Computed values

Sc3RhGa2 [No. 123] was studied in PBEsol+DMFT, where its long-time d-shell moment in the paramagnet (maximum over sites) equals 0.067 μB, its largest equal-time local magnetic moment of any d shell equals 1.218 μB and its ratio of the quasiparticle effective mass to the band mass equals 1.035.

Mg3Zn2 [Immm] was studied in rMS-RPBEl, where its electronic DOS in a window of about ±0.4 eV centered on the Fermi energy equals 0.330 states/eV per atom.

Zr4RhGe [No. 97] was studied in PET-OMAD-S (machine-learned potential), where its modulus of rigidity (Hill average) equals 38.20 GPa, its aggregate Young's modulus Y (VRH) equals 103.7 GPa, its single-crystal elastic constant C11 equals 173.0 GPa, its single-crystal elastic constant C12 equals 101.9 GPa, its single-crystal elastic constant C13 equals 93.30 GPa and its single-crystal elastic constant C33 equals 166.5 GPa.

Mg2Zr2Cd [No. 139] (constrained to the Mg2Zr2Zn lattice) was studied in PBEsol, where its lowest q = 0 optical phonon frequency ν_opt (minus sign if imaginary) equals 108.3 cm-1.

Within MACE-MPA-0 (machine-learned potential), PdNi2Ga [No. 123] (constrained to the PdNi2Al lattice) is found to have a lowest q = 0 optical phonon frequency ν_opt (minus sign if imaginary) of 116.5 cm-1.

Within PBEsol, ordered Sc0.25Ga0.5Al0.25N [No. 115] is found to have a hole conductivity effective mass (directional harmonic mean) of 0.891 m0, a modulus of rigidity (Hill average) of 70.18 GPa, an aggregate Young's modulus Y (VRH) of 186.1 GPa, a single-crystal elastic constant C11 of 330.0 GPa and a single-crystal elastic constant C12 of 60.33 GPa.

Ca3SeC3 [P-6m2] (-2.25% uniaxial strain along [0001]) was studied in r2SCAN, where its atomic volume equals 18.7 Å3/atom.

ordered CSi0.5Ge1.5 [No. 8] was studied in HSE12s, where its electronic DOS in a window of about ±0.2 eV centered on the Fermi energy equals 0.127 states/eV per atom.

Within HSE06, ordered In0.5Al0.5P0.25Sb0.75 [No. 160] (-3% (0001) biaxial strain, out-of-plane dimension fixed) is found to have a strain energy of 22.62 meV per atom and an average in-plane stress (σxx + σyy)/2 (tensile > 0) of -4.337 GPa.

Within HISS+SOC, SrAg4In [F-43m] is found to have an electronic DOS in a window of about ±0.2 eV centered on the Fermi energy of 0.395 states/eV per atom.

Within PBEsol, Pt2Al3 [No. 139] (constrained to the Co2Al3 lattice) is found to have an electronic DOS in a window of about ±0.2 eV centered on the Fermi energy of 0.202 states/eV per atom.

lithium gallium sulfide [No. 122] was studied in WC, where its atomic volume equals 20.1 Å3/atom. Experiment gives LiGaS2 (Pna21) a volume of 20.01 Å³/atom (diffraction).